Simulation summary

Q: What does BEEF-vdW give for CrPt4RhP (space group P4/mmm)?
A: The cell volume per atom is 15.3 A^3/atom.

Task: estimate the DFT (LDA) result for rhombohedral Li5HF4 (space group R-3m).
Answer: softest optical mode frequency at q = 0 (negative if unstable) 123.4 cm^-1

Q: What does DFT-PBEsol give for PtCoNi2Al4 (space group Amm2)?
A: The electronic DOS in a window of about ±0.2 eV centered on the Fermi energy is 0.466 states/eV per atom, the spin polarisation of the electronic states near the Fermi level is -4.46 % and the largest local magnetic moment (spin contribution) is 0.387 μ_B.

Task: estimate the DFT-PBEsol result for trigonal potassium magnesium iridium chloride (KMgIrCl6) (space group P312) (on the lattice of RbMgIrCl6) (remark: doubtful).
Answer: hole effective mass (harmonic mean over directions) 3.462 m_e

Q: What does DFT-PBEsol give for rhombohedral gallium aluminum phosphide (Ga2Al5P7) (space group R3m) (+2% uniaxial strain along [11-20], other dimensions held)?
A: The hole effective mass (harmonic mean over directions) is 0.314 m_e, the E_strained − E_unstrained is 3.829 meV/atom and the uniaxial stress (+ tensile, − compressive) is 3.048 GPa.

Q: What does DFT-HSE06 give for rhombohedral barium germanate (BaGeO3) (space group R-3m) (on the lattice of BaSiO3)?
A: The theoretical smallest valence-to-conduction band gap at the same k-point is 5.002 eV, the isotropic shear modulus μ (Hill approximation) is 100.2 GPa, the E_Hill is 257.6 GPa, the elastic tensor component C11 is 326.6 GPa, the elastic tensor component C12 is 125.1 GPa and the elastic tensor component C13 is 113.7 GPa.

Q: What does SCAN give for orthorhombic thallium indium fluoride (TlInF2) (space group Amm2)?
A: The theoretical band gap is 1.77 eV.

Q: What does DFT-r2SCAN give for α-SnS (space group Pnma) (+1.6% biaxial strain in the (001) plane)?
A: The cell volume per atom is 25.8 A^3/atom.
When unstrained SnS (Pnma) is measured, the volume is 24.54 Å³/atom (diffraction).

Q: What does SevenNet-l3i5 (machine-learned potential) give for tetragonal gadolinium copper phosphide (GdCu2P2) (space group I4/mmm)?
A: The softest optical mode frequency at q = 0 (negative if unstable) is 79.76 cm^-1.

Q: What does DFT-PBEsol give for tetragonal barium tin titanium oxide (Ba2SnTiO6) (space group P4/mmm) (started as Pmm2)?
A: The E − E(P4/mmm) is 0.00 meV/atom.

Q: What does DFT-r2SCAN give for Cd5Zn2S6Se (space group R3m)?
A: The cell volume per atom is 24.2 A^3/atom.

Q: What does MACE-MPA-0 (machine-learned potential) give for cubic beryllium ruthenium germanide (Be4RuGe) (space group F-43m)?
A: The formation energy from the elements is -0.25 eV/atom.

Q: What does r2SCAN+D3(BJ)-ATM+SOC give for orthorhombic intermetallic NbPd2 (space group Immm)?
A: The electronic DOS in a window of about ±0.2 eV centered on the Fermi energy is 0.595 states/eV per atom and the average band velocity magnitude at EF is 5.629 10⁵ m/s.

Task: estimate the EAM (force field) result for orthorhombic intermetallic CoPdCu (space group Imm2).
Answer: K0 148 GPa

Q: What does DFT-PBEsol give for tetragonal RbV2S2O (space group P4/mmm)?
A: The K0 is 65 GPa.

Q: What does rev-vdW-DF2 give for HfSnS2Te2 (space group Imma) (+2.4% biaxial strain in the (001) plane)?
A: The cell volume per atom is 28.8 A^3/atom.